Calculated properties

Calculations on zinc at the iron position in FePt₅ (space group P-62m) (1 of 6 replaced) with r2SCAN meta-GGA yield a lattice constant a of 4.791 angstrom, a unit cell dimension c of 4.526 angstrom, an average distance from the dopant site to its 12 nearest neighbors of 2.779 angstrom and a volume change per atom of 0.120 %. With r2SCAN meta-GGA, we obtain for Cu₂SnP₂ (space group P-3m1) a calculated band gap Eg of 0.00 eV. With r2SCAN meta-GGA, we obtain for cadmium at the zinc position (site 3 of 5) in Ba₂AgZn₇ (space group P-4m2) (1 of 28 replaced) a mean density of states in a window of roughly ±0.4 eV centred on EF of 0.573 states/eV per atom. With MACE-MPA-0 (machine-learned potential), we obtain for a (11-20)-oriented InBi surface (space group P-6m2) (5.1 Å thick) a specific surface energy of 0.26 J/m^2. Calculations on a neutral missing gallium atom in defect stannite ZnGa₂Se₄ (space group I-42m) (35 atoms/cell) with DFT (PBEsol) (remark: doubtful: the moment doesn't fit the electron count, so bands are partly filled on this k-mesh) yield a calculated largest gap near EF of 0.988 eV and a calculated energy separation between the highest filled and lowest empty states of 0.000 eV. In the lab, undoped ZnGa2Se4 (defective stannite, I-42m) shows a band gap of 2.44 eV (single crystal, 0 K, temperature-dependent optical absorption). With DFT (PBEsol), we obtain for Fe₂CoNi (space group R3m) an average volume per atom of 10.8 Å3/atom. Calculations on In₂S₃ (space group Pbam) with rev-vdW-DF2 yield a calculated band gap Eg of 1.15 eV. Experiment gives In2S3 (beta, tetragonal, I41/amd) a band gap of 2.0 eV (single crystal, optical absorption). Calculations on WPt₆Ni (space group P4/mmm) with EAM (force field) yield an average volume per atom of 14.8 Å3/atom. With HSE06 hybrid DFT, we obtain for TeO₂ (space group Ima2) a calculated band gap Eg of 4.03 eV. Experiment gives TeO2 (amorphous) an optical gap of 3.37 eV. Calculations on the (100) surface of Ni3Fe (space group P4/nmm) (4.9 Å film) with r2SCAN+rVV10 yield a net magnetic moment μ of 1.33 μ_B/atom. With r2SCAN+SOC, we obtain for a (110)-oriented Mg₂Nb₂O₇ surface (space group C2/m) (15.5 Å thick) (remark: doubtful: it includes the strain energy of another functional's geometry) a specific surface energy of 0.78 J/m^2. Calculations on a (001)-oriented MgYGe surface (space group I4/mmm) (15.1 Å thick) with AM05 yield a specific surface energy of 1.01 J/m^2.